Q: What does DFT-LDA give for GaAs2 (Pa-3) (remark: doubtful)?
A: The density of states within about 0.4 eV of the Fermi level is 0.532 states/eV per atom.

Measurements on LaAgOS (P4/nmm) find a volume of 18.53 Å³/atom (diffraction).
Task: estimate the WC result for lanthanum silver oxysulfide (Cmme).
Answer: volume 19.1 Å³ per atom